At the hybrid DFT (HSE06) level, MgZn$_3$O$_4$ (#166) shows a theoretical minimum direct band gap of 3.210 eV. As measured, MgZn3O4 (alloy, P63mc) has a band gap of 3.83 eV (film, optical absorption).
According to hybrid DFT (HSE06), Ca$_2$TiSnO$_6$ (#123) (with the lattice vectors of Pb$_2$TiSnO$_6$) has a theoretical minimum direct band gap of 3.842 eV.
According to GFN1-xTB (tight binding), Ge$_5$Si$_9$ (#160) ((10$\bar{1}$0) in-plane biaxial strain of -3%) has a theoretical bandgap energy of 0.00 eV.
At the DFT-PBEsol level, ScRh$_3$Co$_3$P$_4$ (#6) shows a density of electronic states g(E) within roughly 0.4 eV on either side of the Fermi level of 0.589 states/eV per atom.
According to PET-OMat-S (machine-learned potential), Li$_2$HgPb (#194) (with the lattice vectors of Li$_2$MgPb) has a softest optical mode frequency at q = 0 (negative if unstable) of -63.79 cm-1.
At the rev-vdW-DF2 level, WMoTe$_4$ (#164) (-2% strain applied along the [0001] axis) shows a mean ε$_{trans}$ of 0.182 %.
According to HSE06@PBE, SnGeO$_2$ (#129) ((001) in-plane biaxial strain of +3%) has a theoretical minimum direct band gap of 2.552 eV.
At the DFT-PBE level, Ca$_2$PbSnO$_6$ (#87) (under 6 GPa pressure) shows a volume per atom of 13.1 Å^3/atom.
According to DFT-PBEsol, Fe3GaC (Pm-3m) has a density of 7.945 g/cm^3, a mean nearest-neighbor separation of 2.022 Å, a cell parameter a of 3.735 Å and a mean distance d$_{avg}$ of the 12 nearest atoms from the Ga site of 2.641 Å.
At the rev-vdW-DF2 level, SnGeIn$_2$Te$_5$ (#160) shows a density of 6.354 g/cm^3, a mean nearest-neighbor separation of 2.949 Å, a cell parameter a of 4.286 Å, a c-axis lattice parameter of 52.19 Å and a mean distance d$_{avg}$ of the 6 nearest atoms from the In site of 3.042 Å.
At the DFT-PBE level, MgZnO$_2$ (#156) ((11$\bar{2}$0) in-plane biaxial strain of +1.5%) shows a volume per atom of 12.5 Å^3/atom.
According to BKS (force field), β-tridymite SiO2 (P63/mmc) has a volume per atom of 16.9 Å^3/atom. Experiment gives it a volume of 15.23 Å³/atom (diffraction).